{"formula": "LiBaGaP2 (lithium barium gallium phosphide)", "sg": "I-4m2", "case": "uniaxial [001] strain of +1%", "xc": "MACE-MPA-0 (machine-learned potential)", "volume [A^3/atom]": 22}
{"formula": "Nb3Ru3CN5", "sg": "P4mm", "xc": "PET-OMat-S (machine-learned potential)", "volume [A^3/atom]": 11}
{"formula": "VPtTe4 (vanadium platinum telluride)", "sg": "P2/m", "xc": "PBE+D3(BJ)", "volume [A^3/atom]": 25}
{"formula": "Pb2Ga2Te5", "sg": "P-3m1", "xc": "rev-vdW-DF2", "remark": "doubtful: it relaxed to a cell whose proportions differ from the given one's by over 8%", "volume [A^3/atom]": 30}
{"formula": "NbP", "sg": "P63/mmc", "case": "started as wurtzite", "xc": "PW91", "volume [A^3/atom]": 20}
{"formula": "In4Ga3As3Sb4", "sg": "Cm", "xc": "PET-OMat-S (machine-learned potential)", "volume [A^3/atom]": 31}
{"formula": "Al2MgO4 spinel", "case": "(001) plane strained biaxially by -0.5%", "xc": "DFT (PBEsol)", "volume [A^3/atom]": 9, "experimental value": "unstrained Al2MgO4 (Fd-3m): volume 9.42 Å³/atom (diffraction)"}
{"formula": "Na-Al-Pb compound NaAlPb", "sg": "P4/nmm", "xc": "DFT (PBEsol)", "volume [A^3/atom]": 26}
{"formula": "GaN (gallium nitride)", "xc": "DFT (PBE)", "volume [A^3/atom]": 12, "experimental value": "volume 11.52 Å³/atom (diffraction)"}
{"formula": "Y2MnTiO6 (yttrium manganese titanium oxide)", "sg": "P4/mmm", "xc": "DFT (PBE)", "volume [A^3/atom]": 11}
{"formula": "SnGeC14", "sg": "P-4m2", "case": "(001) plane strained biaxially by +0.5%", "xc": "RPBE+D3", "volume [A^3/atom]": 8}
{"formula": "Al2TaNbO8 (aluminum tantalum niobium oxide)", "sg": "Cm", "case": "(001) plane strained biaxially by +3.6%", "xc": "DFT (PBEsol)", "volume [A^3/atom]": 12}